Calculated properties

At the DFT (PBEsol) level, fluorite calcium difluoride ([111] axis strained uniaxially by -0.75%) shows a lowest optical phonon at the zone centre (negative if imaginary) of 252.4 cm⁻¹, a mean lattice thermal conductivity at 300 K of 9.694 W/(m K), a lattice thermal conductivity across the c axis at 300 K of 9.520 W/(m K), a lattice thermal conductivity along the c axis at 300 K of 10.04 W/(m K) and a mean lattice thermal conductivity at 300 K with a single isotope of each element of 9.742 W/(m K). Experimentally, unstrained CaF2 (Fm-3m) has a thermal conductivity of 9.7 W/(m K) (295 K, two-strip method) and a thermal conductivity of 10 W/(m K) (295 K). Experimentally, unstrained CaF2 (cubic, Fm-3m) has a thermal conductivity of 9.71 W/(m K) (single crystal, 309 K).